Computed values

At the rev-vdW-DF2 level, a 2D slab of Nb2RhS6 shows a density of states within about 0.4 eV of the Fermi energy of 0.393 states/eV per atom. According to DFT (r2SCAN), the (11-20) surface of W2RuIr4Cu [P3m1] (4.1 Å film) has a specific surface energy of 3.05 J m⁻². According to WC, a (001) surface slab of CaZnSn (approximately 8 Å thick, indexed in the ordered unit cell, with Cd on the outermost Ca sites) has a calculated bandgap energy of 0.00 eV. At the DFT-PBEsol level, neutral antisite Pd on the Rh sublattice in Ca4RhPd3 [P4/mmm] (relative to the pure elements, supercell of 32 atoms) shows an energy of formation of -0.79 eV. According to hybrid DFT (HSE06), Rh4Al [I4/m] has a density of states within about 0.4 eV of the Fermi energy of 0.589 states/eV per atom, an arithmetic mean of the Voigt and Reuss shear moduli of 117.3 GPa, a polycrystalline Young's modulus (Hill) of 304.5 GPa, a C11 of 366.9 GPa, a C12 of 199.5 GPa and a C13 of 193.2 GPa. According to PET-MAD-S 1.6 (machine-learned potential), BaCa3Pd [P6_3/mmc] (remark: without LO-TO splitting) has a maximum zone-center phonon frequency (no LO-TO splitting) of 196 1/cm. According to hybrid DFT (HSE06), SrNiSi2 [R3m] has a calculated bandgap energy of 0.00 eV. At the hybrid DFT (HSE06) level, a Cu substitutional on Zn (site 3 of 6) in Mg2Zn6S5Se3 [P3m1] (1 of 18 replaced) shows a calculated largest E_g near the Fermi energy of 2.425 eV and a calculated energy separation between the highest filled and lowest empty states of 0.000 eV. According to DFT-PBEsol, ScAgSe2 (100) [P2_12_12_1] (thickness t = 7.9 Å) has an ionisation energy of 5.67 eV. According to DFT (LDA), a P substitutional on N (next to 6 Sc) in ZrSc3N4 [Pm-3m] (1 of 16 replaced) has a density of states within about 0.4 eV of the Fermi energy of 0.162 states/eV per atom. According to DFT-PBEsol, Mo3Co3Al2 (10-10) [R32] (thickness t = 4.0 Å) has a density of states within about 0.2 eV of the Fermi energy of 1.181 states/eV per atom. According to DFT-PBEsol, Sr4SiGeO8 [Pc] has an average volume per atom of 14.2 Å³/atom. At the HISS level, MgLaCu2Ga2 (11-20) [P-3m1] (thickness t = 8.5 Å) (remark: doubtful: it includes the strain energy of another functional's geometry) shows a specific surface energy of 1.19 J m⁻². At the DFT (r2SCAN) level, a F substitutional on O (2-fold site) in PdHgRh2O6 [Cmmm] (1 of 18 replaced) shows a lattice parameter a of 7.213 Å, a lattice parameter b of 10.52 Å, a lattice parameter c of 3.059 Å, an avg. dopant–NN distance (2 neighbors) of 2.030 Å and a ΔV_atom/V_atom of 0.647 %. At the hybrid DFT (HSE06) level, a (100) film of Co3Pt4Ni2 (about 8 Å thick (on the ordered crystal's own axes)) shows an electron work function of 4.34 eV. At the hybrid DFT (HSE06) level, Dy substituting for Y in YVO4 [I41/amd] (1 in 6) (remark: doubtful) shows a calculated largest E_g near the Fermi energy of 4.306 eV. Measurements on undoped YVO4 (I41/amd) find a band gap of 3.78 eV (optical absorption). At the r²SCAN+SOC level, Zr substituting for Ti (13-fold site) in Ti6FeIn2 [P-62m] (1 in 18) (remark: doubtful: it includes the strain energy of another functional's geometry) shows a substitution energy E_sub of -0.01 eV. At the DFT (r2SCAN) level, Pt substituting for Co (11-fold site) in CuCo2Sn2 [P2/c] (1 in 12) shows a density of states within about 0.4 eV of the Fermi energy of 0.500 states/eV per atom, a spin polarization near E_F of -12.19 %, a total spin moment m_s of the cell of 6.249 μB and a maximum site-projected spin moment of 1.010 μB. At the DFT (r2SCAN) level, the (101) surface of Zr4CoAg [P4/mcc] (6.2 Å film) shows an electron work function of 3.44 eV. At the hybrid DFT (HSE06) level, Hf6InAl [P4/mmm] shows a density of states within about 0.4 eV of the Fermi energy of 0.676 states/eV per atom. According to HSE12, H2MnOCl2 (100) [Pnma] (thickness t = 13.3 Å) has a calculated bandgap energy of 5.23 eV. At the GFN1-xTB (tight binding) level, a Be substitutional on O (site 1 of 3) in gamma-trititanium pentaoxide (1 of 20 replaced) shows a density of states within about 0.4 eV of the Fermi energy of 1.575 states/eV per atom. At the hybrid DFT (HSE06) level, BaIr (11-20) [R-3m] (thickness t = 6.5 Å) shows a magnetization M of 0.16 μB/atom. At the DFT-PBEsol level, ZrAg4 (110) [I4/m] (thickness t = 4.6 Å) shows a density of states within about 0.2 eV of the Fermi energy of 0.705 states/eV per atom.